Calculated properties

Within PBEsol, Cs2PuCl6 (No. 164) (biaxially strained by +0.8% in the (11-20) plane) is found to have a strain perpendicular to the (11-20) plane of -0.476 %.

ScInS3 (No. 11) (+1.5% axial strain along [010] at fixed cross-section) was studied in DD-RSH-CAM, where its calculated energy gap equals 3.40 eV.

Within LDA, A15-type V3Ge (uniaxial [110] strain of +2.4%) is found to have an average volume per atom of 12.8 Å³ per atom. Measurements on unstrained V3Ge (Pm-3n) find a volume of 13.48 Å³/atom (diffraction).

Within LDA, TaPt (P4/nmm) is found to have an average volume per atom of 16.1 Å³ per atom.

D022 NbAl3 (No. 139) (-2.4% (110) biaxial strain, out-of-plane dimension fixed) was studied in MACE-MPA-0 (machine-learned potential) (remark: without LO-TO splitting), where its highest phonon wavenumber at q = 0 (without LO–TO splitting) equals 420 1/cm.

Within HSE06, CdZnSSe (P-4m2) is found to have a calculated Eg (direct) of 2.074 eV. Experimentally, Cd0.5Zn0.5S0.5Se0.5 (wurtzite, P63mc) has a band gap of 2.43 eV (film, 300 K, optical transmission).

NiAl (No. 59) (at the lattice parameters of NiSi) was studied in PBEsol, where its mean nearest-neighbour distance equals 2.291 Å and its ⟨d⟩ from the Al site to its 6 NNs equals 2.375 Å.

Within r2SCAN, Hf2Zr2CN3 (No. 47) is found to have a density of states N(E) averaged over approximately EF ± 0.2 eV of 0.293 states/eV per atom.

Within r2SCAN, NbGa (No. 63) (biaxially strained by -0.5% in the (010) plane) is found to have an average volume per atom of 16.4 Å³ per atom.

Zn5CdS4Te2 (Cm) was studied in r2SCAN, where its conduction-band effective mass equals 0.15 mₑ.

VGeP (No. 129) (at the lattice parameters of TaGeP) was studied in revTPSS, where its density of states N(E) averaged over approximately EF ± 0.2 eV equals 0.361 states/eV per atom.

Within PET-OMat-S (machine-learned potential), Ba3PtAu2P3 (R32) is found to have a bulk modulus B0 of 64 GPa.

Cs2Sr2PAs (P4mm) was studied in PBEsol (remark: doubtful), where its average high-frequency dielectric constant equals 6.246 and its long-wavelength refractive index n∞ averaged over polarisation directions equals 2.499.

Within r2SCAN, Hf2Pt2GeSn (R3m) is found to have an average volume per atom of 20.3 Å³ per atom.

Within PBEsol, Nb6CN5 (P-6m2) is found to have a lowest zone-center optical phonon frequency (negative if imaginary) of 93.31 1/cm, a phonon contribution to the basal-plane electrical resistivity at room temperature of 17.66 μΩ-cm, a phonon-induced electrical resistivity in the c direction at room temperature of 57.60 μΩ-cm, an electron-phonon coupling constant λ of 0.187 and an electronic MFP λe (T = 300 K) of 11.32 nm.

Sr2ZrAlO6 (No. 225) was studied in HISS, where its density of states N(E) averaged over approximately EF ± 0.2 eV equals 0.380 states/eV per atom.

MgIr2Sn2 (No. 164) (biaxially strained by -0.75% in the (11-20) plane) was studied in optB88-vdW, where its density of states N(E) averaged over approximately EF ± 0.2 eV equals 0.411 states/eV per atom.

Within PET-OMAD-S (machine-learned potential), Ga4AlAsBi4 (No. 160) is found to have a formation energy from the elements of 0.03 eV atom⁻¹.

Within PBEsol, MgGa2Se2STe (No. 1) is found to have a formation energy from the elements of -0.71 eV atom⁻¹.

Within SG4, KTe (No. 55) is found to have an average volume per atom of 34.2 Å³ per atom. As measured, KTe (P63/mmc) has a volume of 42.70 Å³/atom (diffraction).

V2CuAl (I4/mmm) was studied in PBEsol, where its density of states N(E) averaged over approximately EF ± 0.2 eV equals 0.744 states/eV per atom, its ⟨vF⟩ equals 3.433 10⁵ m/s, its isotropically averaged Drude plasma energy equals 4.799 eV, its in-plane Drude plasma frequency equals 5.479 eV, its ωp ∥ c equals 3.007 eV and its mean ρ0 × λ over crystal directions equals 9.226 10⁻¹⁶ Ω m².

Cs3RbBr4 (No. 65) (uniaxial [001] strain of +3%) was studied in PBEsol, where its average volume per atom equals 45.3 Å³ per atom.

Within HSE06, MgNa2SnSSe3 (No. 8) (at the lattice parameters of MgAg2SnSSe3) is found to have a calculated energy gap of 2.40 eV.

rhombohedral Al4C3 (uniaxial [11-20] strain of +2.4%) was studied in PBEsol, where its lowest zone-center optical phonon frequency (negative if imaginary) equals 166.6 1/cm, its mean κ_lat (T = 300 K) equals 21.38 W m-1 K-1, its in-plane (⊥ c) lattice thermal conductivity at room temperature equals 21.61 W m-1 K-1, its phonon thermal conductivity along the c-axis at room temperature equals 20.94 W m-1 K-1 and its Tr(κL)/3 at room temperature with zero isotopic mass variance equals 21.42 W m-1 K-1.

Y3HfZr2P6 (No. 12) was studied in PET-MAD-S 1.6 (machine-learned potential), where its G_VRH equals 60.97 GPa, its polycrystalline Young's modulus (Hill) equals 152.8 GPa, its highest zone-center phonon frequency of the computed cell equals 323.2 1/cm, its mixing enthalpy with respect to R-3m YHfP2 and R-3m YZrP2 equals -1.004 meV/atom, its isotropic Poisson ratio (VRH) equals 0.253 and its speed of sound (longitudinal, polycrystalline) equals 5.784 km/s.

Within HISS, Ca3Ga2As4 (No. 15) is found to have an average volume per atom of 24.3 Å³ per atom.

Within r2SCAN, Rb2PtS2 (No. 71) (remark: without LO-TO splitting) is found to have a highest phonon wavenumber at q = 0 (without LO–TO splitting) of 348 1/cm.

Within PBEsol, Co2HfSi2 (I4/mmm) (at 2 GPa) is found to have a density of states N(E) averaged over approximately EF ± 0.2 eV of 0.497 states/eV per atom, a G_VRH of 117.9 GPa, a polycrystalline Young's modulus (Hill) of 299.2 GPa, an elastic stiffness c11 of 338.5 GPa, an elastic stiffness c12 of 149.4 GPa and an elastic stiffness c13 of 149.3 GPa.

RbMgAgTe2 (No. 119) (uniaxial [001] strain of +0.5%) was studied in DD-r2SCANH, where its calculated energy gap equals 2.97 eV.

Zn3InAlS6 (No. 160) (at the lattice parameters of Zn3GaAlS6) was studied in HSE06+D3(BJ), where its calculated Eg (direct) equals 1.166 eV.

Within PET-MAD-S 1.6 (machine-learned potential), Sn3Ge5 (P-4m2) (+0.75% biaxial strain in the (110) plane) (remark: without LO-TO splitting) is found to have a highest phonon wavenumber at q = 0 (without LO–TO splitting) of 250 1/cm.

AgInZrSe3 (P21/m) was studied in PBEsol (remark: without LO-TO splitting), where its highest phonon wavenumber at q = 0 (without LO–TO splitting) equals 230 1/cm.